{"compound": "NaCl-type sodium iodide", "experiment": "NaI (Fm-3m): highest zone-centre phonon = 115 cm⁻¹ (film, far-infrared transmission)", "method": "DFT-PBE", "remark": "without LO-TO splitting", "highest-frequency Γ mode without LO–TO splitting [cm⁻¹]": 103}
{"compound": "RuPtCu₂Al₈", "space_group": "C2", "method": "DFT-PBE", "mean density of states in a window of roughly ±0.4 eV centred on EF [states/eV per atom]": 0.453}
{"compound": "Hg3ZnS2Se2", "space_group": "Cm", "method": "HSE03", "calculated lowest direct bandgap [eV]": 0.427}
{"compound": "Ge₂SSe", "space_group": "P2₁/m", "system": "+2.4% (001) biaxial strain", "method": "rev-vdW-DF2", "unit-cell parameter a [Å]": 4.461, "b-axis length [Å]": 3.884, "cell length c [Å]": 10.67, "ρ [g cm⁻³]": 4.603, "average nearest-neighbor distance ⟨dNN⟩ [Å]": 2.496, "minimum first-shell distance around Ge [Å]": 2.441}
{"compound": "Cs₃HoBr₆", "space_group": "Fm-3m", "method": "DFT-r2SCAN", "total magnetic moment per atom [Bohr magnetons per atom]": 0.4}
{"compound": "ScBN₂", "space_group": "Amm2", "method": "rev-vdW-DF2", "formation energy from the elements [eV per atom]": -1.2}
{"compound": "VMoN₂", "space_group": "P3m1", "system": "cell parameters taken from NbMoN₂", "method": "DFT-PBE", "mean density of states in a window of roughly ±0.2 eV centred on EF [states/eV per atom]": 0.482}
{"compound": "beta-quartz GeO2", "space_group": "P6222", "system": "at 9 GPa", "experiment": "GeO2 (phase not stated) at ambient pressure: density = 4.228 g/cm³ (given as specific gravity)", "method": "DFT (LDA)", "unit-cell parameter a [Å]": 4.947, "cell length c [Å]": 6.165, "ρ [g cm⁻³]": 3.989, "average nearest-neighbor distance ⟨dNN⟩ [Å]": 1.722, "minimum first-shell distance around O [Å]": 1.722, "maximum distance from O to its first-shell neighbors [Å]": 1.722}
{"compound": "VNiSi", "space_group": "F-43m", "method": "HSEsol", "total magnetic moment per atom [Bohr magnetons per atom]": 0.3}
{"compound": "HfTi₃AlN₃", "space_group": "P-3m1", "system": "+1.2% uniaxial deformation along [0001]", "method": "PET-OMat-S (machine-learned potential)", "volume [Å³ per atom]": 12}
{"compound": "In2AlSb3", "space_group": "P3m1", "method": "revPBE+D3(BJ)", "volume [Å³ per atom]": 32}
{"compound": "MgCdZn2O4", "space_group": "Pmm2", "system": "-3% biaxial strain in the (100) plane", "method": "DFT (LDA)", "unit-cell parameter a [Å]": 3.373, "b-axis length [Å]": 6.398, "cell length c [Å]": 4.461, "ρ [g cm⁻³]": 5.718, "average nearest-neighbor distance ⟨dNN⟩ [Å]": 1.957, "minimum first-shell distance around O [Å]": 1.927}
{"compound": "TaNbCo₄", "space_group": "P-6m2", "system": "spin polarisation off", "method": "DFT-PBEsol", "unit-cell parameter a [Å]": 4.694, "cell length c [Å]": 7.658, "ρ [g cm⁻³]": 11.58, "average nearest-neighbor distance ⟨dNN⟩ [Å]": 2.471}
{"compound": "In₂Ga₂SeTe₃", "space_group": "Pmm2", "system": "1.5 GPa", "method": "DFT-PBEsol", "unit-cell parameter a [Å]": 4.113, "b-axis length [Å]": 5.903, "cell length c [Å]": 8.291, "ρ [g cm⁻³]": 6.854, "average nearest-neighbor distance ⟨dNN⟩ [Å]": 2.855, "minimum first-shell distance around Ga [Å]": 2.771}
{"compound": "La4O3S3", "space_group": "P2/m", "system": "at 6 GPa", "method": "PBEsol+D3(BJ)", "CBM effective mass [m₀]": 0.83}
{"compound": "zinc-blende GaN", "space_group": "F-43m", "system": "at 4.5 GPa", "experiment": "GaN (F-43m) at ambient pressure: highest zone-centre phonon = 552 cm⁻¹", "method": "Stillinger-Weber (force field)", "remark": "without LO-TO splitting", "highest-frequency Γ mode without LO–TO splitting [cm⁻¹]": 883}
{"compound": "Ag₂Ga₂SeS₃", "space_group": "P1", "system": "P1 ordering, 50% unlike pairs", "method": "DFT (LDA)", "remark": "doubtful: it includes the strain energy of another functional's geometry", "energy relative to the C2 ordering [meV/atom]": 140.7}
{"compound": "GeSb₂Se₂Te₂", "space_group": "R-3m", "system": "+3% biaxial strain in (0001), no Poisson relaxation", "method": "DFT (LDA)", "calculated VBM–CBM gap [eV]": 0.0}
{"compound": "Ti₂MoIr", "space_group": "Fm-3m", "system": "cell parameters taken from Ti₂MoAl", "method": "DFT-PBEsol", "minimum optical phonon frequency ω_min at the Γ point (imaginary modes negative) [cm⁻¹]": 157.8}
{"compound": "InB3N3P", "space_group": "Pmm2", "method": "r²SCAN+D3(BJ)", "remark": "doubtful", "hole effective mass (harmonic mean over directions) [m₀]": 0.556}
{"compound": "CsCl-type ScRu", "system": "+2% (111) biaxial strain", "method": "DFT-PBEsol", "minimum optical phonon frequency ω_min at the Γ point (imaginary modes negative) [cm⁻¹]": 207.5}
{"compound": "BiSbSe₃", "system": "2D sheet, in-plane εxx = εyy = +2%", "method": "DFT-PBEsol", "minimum optical phonon frequency ω_min at the Γ point (imaginary modes negative) [cm⁻¹]": 45.20}
{"compound": "LiNbO3-type manganese metastannate", "experiment": "MnSnO3 (R-3): volume = 12.02 Å³/atom (diffraction)", "method": "rigid-ion Morse (force field)", "remark": "not the ground state", "volume [Å³ per atom]": 12}
{"compound": "CuCoMnF₆", "space_group": "P-31c", "method": "PBE+U", "unit-cell parameter a [Å]": 5.251, "cell length c [Å]": 9.291}
{"compound": "Rh₃Si₂", "space_group": "P-3m1", "system": "+3% (10-10) biaxial strain", "method": "MACE-MPA-0 (machine-learned potential)", "ΔE vs. the undeformed cell [meV/atom]": 21.60, "mean biaxial stress (tension positive) [GPa]": 7.744}
{"compound": "Ag₃Mo", "space_group": "Fm-3m", "method": "DFT-PBE", "remark": "not the ground state", "formation energy from the elements [eV per atom]": 0.7}
{"compound": "SrMnS₃", "space_group": "P6₃mc", "method": "DFT-PBEsol", "remark": "doubtful: it includes the strain energy of another functional's geometry", "formation energy from the elements [eV per atom]": -1.1}
{"compound": "Co₃Ni₂Si₁₀", "space_group": "C2/m", "method": "DFT-PBE", "remark": "doubtful: it includes the strain energy of another functional's geometry", "formation energy from the elements [eV per atom]": -0.4}
{"compound": "Hf₈C₃N₃", "space_group": "C2/m", "system": "-1% (001) biaxial strain", "method": "PET-OMAD-S (machine-learned potential)", "volume [Å³ per atom]": 13}
{"compound": "Ba5In4S7Te4", "space_group": "Imm2", "system": "-1% biaxial strain in the (001) plane", "method": "DFT-PBEsol", "maximum distance from In to its first-shell neighbors [Å]": 2.781, "perpendicular strain ε⊥ along the (001) normal [%]": 0.861}
{"compound": "RbH8InN4", "space_group": "P4/n", "system": "+1.5% biaxial strain in the (001) plane", "method": "DFT-r2SCAN", "remark": "doubtful", "hole effective mass (harmonic mean over directions) [m₀]": 3.158}
{"compound": "B8 iron(II) oxide", "space_group": "P6₃/mmc", "system": "ε = +4.5% along [11-20], all other strain components zero", "method": "DFT (LDA)", "calculated VBM–CBM gap [eV]": 0.0}